Computed values

| compound | space group | functional | remark | result | expt. |
|---|---|---|---|---|---|
| lutetium iron oxide LuFe2O4 | R-3m | r²SCAN+D3 | D3 may have made this false; in its own antiferromagnetic order | total magnetic moment per atom 0.00 μB per atom | net moment 0.414 μB/atom (a saturated moment, from the magnetisation) |
| pyrochlore La2Hf2O7 | Fd-3m | PBE | - | length of lattice vector a 10.832 Å | a = 10.792 Å (polycrystal, 295 K, synchrotron X-ray diffraction) |
| NaV2O5 | Pmmn | revPBE+D3 | - | spin magnetic moment μS on the vanadium atom 0.31 Bohr magnetons | - |
| anatase TiO2 | I41/amd | vdW-DF3-opt2 | - | atomic volume 11.4 Å^3/atom | volume 11.17 Å³/atom (diffraction) |
| alpha-CuN3 | - | PBEsol | - | atomic volume 13.3 Å^3/atom | - |
| zircon TbVO4 | - | PBEsol | - | atomic volume 13.3 Å^3/atom | volume 13.44 Å³/atom (diffraction) |
| orthorhombic KCN | Pmmn | SCAN | - | bulk modulus K 18 GPa | KCN (cubic, Fm-3m): bulk modulus 14.3 GPa (single crystal, 298 K, derived from single-crystal elastic constants) |
| antifluorite K2S | - | rev-vdW-DF2 | - | E_form -1.15 eV/atom | formation enthalpy -367.8 kJ/mol (298 K) |